Simulation summary

formula  space group  method  incompressibility [GPa]  expt.
diaspore (HAlO2)  Pnma, #62  PBE  142  bulk modulus = 145.3 GPa (ultrasonics by Haussühl)